Calculated properties

1. Ba2Au2SnP (space group P-6m2): r2SCAN meta-GGA heat of formation -0.88 eV/atom
2. MgNbCo$_{2}$ (space group No. 225): r2SCAN meta-GGA heat of formation -0.05 eV/atom
3. TlZnPdF$_{6}$ (space group No. 74): r2SCAN meta-GGA heat of formation -1.96 eV/atom
4. Au$_{5}$AlSn$_{4}$ (space group No. 2): r2SCAN meta-GGA heat of formation -0.11 eV/atom
5. Y$_{8}$P$_{3}$NS$_{3}$ (space group No. 166): r2SCAN meta-GGA heat of formation -1.90 eV/atom
6. Cs$_{2}$AmCl$_{8}$ (space group No. 12): r2SCAN+rVV10 heat of formation -1.82 eV/atom
7. Ti6IrC4 (space group Cmcm): r2SCAN meta-GGA heat of formation -0.93 eV/atom
8. Ba$_{2}$Gd(CO$_{3}$)$_{2}$F$_{3}$ (space group No. 60): r2SCAN meta-GGA heat of formation -3.03 eV/atom
9. La$_{3}$IrIn$_{2}$ (space group No. 65): r2SCAN meta-GGA heat of formation -0.63 eV/atom
10. Cm(SO$_{4}$)Cl (space group No. 14): r2SCAN meta-GGA heat of formation -2.31 eV/atom
11. Hg$_{2}$MoF$_{5}$ (space group No. 12): r2SCAN+U heat of formation -1.98 eV/atom
12. Ag$_{4}$Br$_{2}$Cl$_{5}$ (space group No. 2): r2SCAN+rVV10 heat of formation -0.48 eV/atom
13. VNi$_{9}$Si$_{2}$ (space group No. 123): r2SCAN meta-GGA heat of formation -0.36 eV/atom
14. FeRh9Pt2 (space group P4/mmm): r2SCAN meta-GGA heat of formation -0.05 eV/atom
15. Na2ScOsO6 (space group C2/m): r2SCAN meta-GGA heat of formation -2.07 eV/atom
16. CmI$_{2}$Cl (space group No. 12): r2SCAN+rVV10 heat of formation -1.84 eV/atom
17. CaCuZn (space group No. 62): r2SCAN meta-GGA heat of formation -0.21 eV/atom
18. NdY2In3Se6 (space group C2/m): r2SCAN+rVV10 heat of formation -1.49 eV/atom
19. BaIrAl6 (space group P4/mmm): r2SCAN meta-GGA heat of formation -0.46 eV/atom
20. Cu2OF2 (space group Fddd): r2SCAN meta-GGA heat of formation -1.34 eV/atom
21. LaMnInSe3 (space group Cmcm): r2SCAN+rVV10 heat of formation -1.28 eV/atom
22. HfO$_{2}$ (space group No. 60): r2SCAN meta-GGA heat of formation -3.77 eV/atom [measured: HfO2 (phase not stated): formation enthalpy -271.5 kcal/mol (298 K)]
23. NiSn$_{3}$(PO$_{4}$)$_{4}$ (space group No. 6): r2SCAN+U heat of formation -2.10 eV/atom
24. Zr6CBr12 (space group R-3): r2SCAN+rVV10 heat of formation -1.54 eV/atom
25. ordered Ba$_{0.125}$Sr$_{0.875}$ (space group No. 225): r2SCAN meta-GGA heat of formation -0.01 eV/atom
26. Ti$_{2}$Cu$_{3}$ (space group No. 63): r2SCAN meta-GGA heat of formation -0.11 eV/atom [measured: Ti2Cu3 (P4/nmm): formation enthalpy -46.8 kJ/mol (calorimetry)]
27. La$_{6}$Zn$_{5}$Al (space group No. 65): r2SCAN meta-GGA heat of formation -0.34 eV/atom
28. Pd8ZnAs2 (space group Cm): r2SCAN meta-GGA heat of formation -0.36 eV/atom
29. La$_{5}$CoSb$_{2}$ (space group No. 55): r2SCAN+rVV10 heat of formation -0.84 eV/atom
30. Y$_{3}$MgO (space group No. 221): r2SCAN meta-GGA heat of formation -1.31 eV/atom
31. Ni2IrCu (space group Cmmm): r2SCAN meta-GGA heat of formation 0.03 eV/atom
32. TmPS (space group Pnma): r2SCAN meta-GGA heat of formation -1.79 eV/atom